Computed values

- simple cubic Sb, at 0.5 GPa: LAK theoretical band-gap energy 0.00 eV; vs measured: Sb (amorphous) at ambient pressure: band gap = 0.1 eV
- TiSiO₄ (C222₁), on the lattice of GeSiO4: DFT (PBE) (remark: doubtful) theoretical band-gap energy 4.08 eV
- ordered Hf₀.₂₅Zr₀.₅Ti₀.₂₅N (P4mm): LAK theoretical band-gap energy 0.00 eV
- FeSi-type RuSi (P2₁3): GLLB-SC theoretical band-gap energy 0.31 eV; vs measured: band gap = 0.26 eV (electrical transport)
- CsSb (P6₃/mmc): HSEsol theoretical band-gap energy 0.00 eV; vs measured: CsSb (P212121): band gap = 0.8 eV
- ordered MgHf₀.₅Ti₀.₅O₃ (P4/mmm): hybrid DFT (HSE06) theoretical band-gap energy 2.08 eV
- Ti₂PbSrO₆ (Pmm2): DFT (PBEsol) theoretical band-gap energy 2.21 eV; vs measured: Pb0.5Sr0.5TiO3 (alloy): optical gap = 3.55 eV (film)
- natroxalate (NaCO₂): HSE06@PBE theoretical band-gap energy 5.23 eV
- MoNbTa₂Se₈ (Imm2), +1.2% biaxial strain in the (010) plane: r2SCAN+rVV10 theoretical band-gap energy 0.00 eV
- HfZr2TiO8 (Cmm2), -1.5% biaxial strain in the (001) plane: hybrid DFT (HSE06) theoretical band-gap energy 4.30 eV
- V₂Se₅ (I4/mmm), at 4 GPa: DFT (r2SCAN) theoretical band-gap energy 0.00 eV
- CuAlW2O8 (P2): hybrid DFT (HSE06) theoretical band-gap energy 1.56 eV